First-principles data

We ran rev-vdW-DF2 on lead(II) oxide (Pmn21, #31) (remark: without LO-TO splitting) and found that its highest phonon wavenumber at q = 0 (without LO–TO splitting) is 408 1/cm.
When ordered Sn2.5Si1.5C (R3m, #160) is calculated with r2SCAN (remark: without LO-TO splitting), the highest phonon wavenumber at q = 0 (without LO–TO splitting) is 656 1/cm.
We ran PBEsol on brookite TiO2 (Pbca) (remark: without LO-TO splitting) and found that its highest phonon wavenumber at q = 0 (without LO–TO splitting) is 844 1/cm. As measured, TiO2 (P42/mnm) has a highest zone-centre phonon of 828 cm⁻¹ (300 K, polarised Raman).
When TiCu3 (Pmmn) (-1.5% uniaxial strain along [100]) is calculated with r2SCAN (remark: without LO-TO splitting), the highest phonon wavenumber at q = 0 (without LO–TO splitting) is 282 1/cm.
When hcp titanium (under uniaxial strain of +0.5% in the [11-20] direction) is calculated with MEAM (force field) (remark: without LO-TO splitting), the highest phonon wavenumber at q = 0 (without LO–TO splitting) is 257 1/cm.
We ran PBE0 on α-Al4SiC4 (uniaxial [1-100] strain of +3%, laterally clamped) (remark: without LO-TO splitting) and found that its highest phonon wavenumber at q = 0 (without LO–TO splitting) is 926 1/cm.
When Al2 B1 Ga2 Sb5 (R3m, #160) is calculated with PBEsol (remark: without LO-TO splitting), the highest phonon wavenumber at q = 0 (without LO–TO splitting) is 547 1/cm.
We ran PBEsol on Ba4S3O (C2/m) (remark: without LO-TO splitting) and found that its highest phonon wavenumber at q = 0 (without LO–TO splitting) is 279 1/cm.
We ran PBEsol on C4 Hf1 Nb2 Ta1 (Pmmm, #47) (remark: without LO-TO splitting) and found that its highest phonon wavenumber at q = 0 (without LO–TO splitting) is 678 1/cm.
We ran PET-OMat-S+D3(BJ) (machine-learned potential) on Cs1 P1 Zn1 (P-6m2, #187) (remark: without LO-TO splitting) and found that its highest phonon wavenumber at q = 0 (without LO–TO splitting) is 308 1/cm.
When Nb3 Ru1 (Fm-3m, #225) is calculated with HISS (remark: doubtful: differences from other cells or methods may come from unequal k-meshes, smearings or other settings; without LO-TO splitting), the highest phonon wavenumber at q = 0 (without LO–TO splitting) is 245 1/cm.
When Cl3 Cs2 Tl1 (Immm, #71) (under biaxial strain of +0.75% in the (001) plane) is calculated with r2SCAN (remark: without LO-TO splitting), the highest phonon wavenumber at q = 0 (without LO–TO splitting) is 128 1/cm.
We ran PET-OMAD-S+D3(BJ) (machine-learned potential) on K1 Sb1 Te2 (R-3m, #166) (remark: without LO-TO splitting) and found that its highest phonon wavenumber at q = 0 (without LO–TO splitting) is 162 1/cm.
We ran r2SCAN on Ga2BP3 (Cmc21) (-1.5% uniaxial strain along [010]) (remark: without LO-TO splitting) and found that its highest phonon wavenumber at q = 0 (without LO–TO splitting) is 710 1/cm.
We ran PET-MAD-S 1.6 (machine-learned potential) on MgInAlSe4 (I-4) (remark: without LO-TO splitting) and found that its highest phonon wavenumber at q = 0 (without LO–TO splitting) is 366 1/cm.
We ran N12 on MgZrZn (P4/nmm) (remark: without LO-TO splitting) and found that its highest phonon wavenumber at q = 0 (without LO–TO splitting) is 293 1/cm.
We ran MACE-MPA-0 (machine-learned potential) on Be5 Mg1 S2 Te4 (P3m1, #156) (remark: without LO-TO splitting) and found that its highest phonon wavenumber at q = 0 (without LO–TO splitting) is 574 1/cm.
We ran PBEsol on tellurium dioxide (Fdd2, #43) (under biaxial strain of +2% in the (001) plane) (remark: without LO-TO splitting) and found that its highest phonon wavenumber at q = 0 (without LO–TO splitting) is 706 1/cm. Experimentally, TeO2 (P41212) has a highest zone-centre phonon of 786 cm⁻¹ (at 85 K, by Raman scattering, on a single crystal).
When Au1 Cu1 Sn1 (I4/mmm, #139) (+1.5% equibiaxial strain in (001), other strain components zero) is calculated with PET-OMAD-S (machine-learned potential) (remark: without LO-TO splitting), the highest phonon wavenumber at q = 0 (without LO–TO splitting) is 171 1/cm.
When InGaSe2Te (Cm) (-2.25% biaxial strain in the (001) plane, other dimensions held) is calculated with rVV10 (remark: without LO-TO splitting), the highest phonon wavenumber at q = 0 (without LO–TO splitting) is 276 1/cm.
We ran PBEsol on ordered SnSe0.75Te0.25 (R-3m, #166) (remark: without LO-TO splitting) and found that its highest phonon wavenumber at q = 0 (without LO–TO splitting) is 152 1/cm.
We ran r2SCAN on ordered La3CuSi0.5Ge0.5Se7 (P3, #143) (under uniaxial strain of -3.6% in the [1-100] direction) (remark: without LO-TO splitting) and found that its highest phonon wavenumber at q = 0 (without LO–TO splitting) is 429 1/cm.
We ran PBEsol on ordered YP0.25Sb0.75 (Cmmm, #65) (lattice fixed to that of Sc4PSb3) (remark: without LO-TO splitting) and found that its highest phonon wavenumber at q = 0 (without LO–TO splitting) is 305 1/cm.
When ordered LiMg0.5Cd0.5Sb (P-4m2, #115) is calculated with MACE-MPA-0 (machine-learned potential) (remark: without LO-TO splitting), the highest phonon wavenumber at q = 0 (without LO–TO splitting) is 290 1/cm.
We ran r2SCAN on Al1 Mn1 Ni1 Pt1 (F-43m, #216) (remark: without LO-TO splitting) and found that its highest phonon wavenumber at q = 0 (without LO–TO splitting) is 287 1/cm.
When Ag1 Al2 Co4 Cu1 (Cmmm, #65) (under biaxial strain of +4.5% in the (001) plane) is calculated with HSE06 (remark: doubtful: the run may have ended in a false, metastable or unconverged electronic or spin state; without LO-TO splitting), the highest phonon wavenumber at q = 0 (without LO–TO splitting) is 500 1/cm.
When Au1 In1 Pt2 (P4/mmm, #123) is calculated with HISS (remark: without LO-TO splitting), the highest phonon wavenumber at q = 0 (without LO–TO splitting) is 173 1/cm.
We ran PBEsol on Mg2 O3 Zn1 (Immm, #71) (remark: without LO-TO splitting) and found that its highest phonon wavenumber at q = 0 (without LO–TO splitting) is 488 1/cm.
When zinc-blende BeSe (F-43m) is calculated with r2SCAN+D4 (remark: without LO-TO splitting), the highest phonon wavenumber at q = 0 (without LO–TO splitting) is 504 1/cm. In experiments on BeSe (F-43m), the highest zone-centre phonon is 501 cm⁻¹ (film, Raman scattering).
When HfZrNbTe6 (P3m1) (+0.8% biaxial strain in the (0001) plane) is calculated with rVV10 (remark: without LO-TO splitting), the highest phonon wavenumber at q = 0 (without LO–TO splitting) is 219 1/cm.
When In3GaTe4 (R3m) is calculated with rVV10 (remark: without LO-TO splitting), the highest phonon wavenumber at q = 0 (without LO–TO splitting) is 223 1/cm.
When Bi1 Cr1 O4 (C2/c, #15) is calculated with r2SCAN (remark: without LO-TO splitting), the highest phonon wavenumber at q = 0 (without LO–TO splitting) is 793 1/cm.